Simulation summary

When the (11-20) face of Pb2SnSTe2 in P3m1 (4.4 Å thick film) is calculated with HISS, the theoretical minimum direct band gap is 2.129 eV.

When RbHgBr3 in C2/m is calculated with DFT-HSE06, the theoretical minimum direct band gap is 3.455 eV.

When PbCdSe2 in P6_3mc is calculated with HSE06@PBE, the theoretical minimum direct band gap is 1.858 eV.

We ran HISS on the (010) surface of In2Al3As5 in Cm (8.3 Å film) and found that its theoretical minimum direct band gap is 2.315 eV.

We ran DFT-HSE06 on the (001) face of α-NaVO3 (11.1 Å thick film) and found that its theoretical minimum direct band gap is 4.751 eV. Experiment gives bulk NaVO3 (C2/c) a band gap of 3.1 eV (powder, 295 K, diffuse reflectance).

When the (010) face of CuGe2As3 in Cc (11.9 Å thick film) is calculated with HSEsol (remark: doubtful: the gap is so narrow that the bands may be crossed or inverted), the theoretical minimum direct band gap is 0.585 eV.

We ran HSEsol on the (11-20) face of AlGeP in P3m1 (3.9 Å thick film) and found that its theoretical minimum direct band gap is 1.676 eV.

We ran DFT-PBEsol on the (11-20) surface of CdAl4As4Se in R3m (8.1 Å film) and found that its theoretical minimum direct band gap is 1.446 eV.

We ran DFT-HSE06 on the (11-20) surface of InGaO2 in R-3m (9.0 Å film) (remark: doubtful) and found that its theoretical minimum direct band gap is 1.076 eV.

When the (11-20) face of ordered Mg0.5Cd0.5S0.75Te0.25 in R3m (10.5 Å thick film) is calculated with HSE12, the theoretical minimum direct band gap is 2.659 eV.

We ran DFT-r2SCAN on the (11-20) face of Na2ThP2 in P-3m1 (10.9 Å thick film) and found that its theoretical minimum direct band gap is 1.405 eV.

When the (11-20) face of ordered Mg0.5Cd0.5S in R3m (8.1 Å thick film) is calculated with DFT-HSE06, the theoretical minimum direct band gap is 3.294 eV.

When the (010) face of Ga6PAs5 in Cm (6.0 Å thick film) is calculated with PBEsol+D3(BJ), the theoretical minimum direct band gap is 0.653 eV.

We ran DFT-HSE06 on a (100) film of Al2BP3 (about 7 Å thick (on the ordered crystal's own axes), with N for the outermost P) and found that its theoretical minimum direct band gap is 1.570 eV.

When the (010) surface of Ba3Zn2P4 in C2/m (6.5 Å film) is calculated with HSE03 (remark: doubtful: the gap is so narrow that the bands may be crossed or inverted), the theoretical minimum direct band gap is 0.088 eV.

We ran HISS on NaSr3Sb2H in Immm and found that its theoretical minimum direct band gap is 1.864 eV.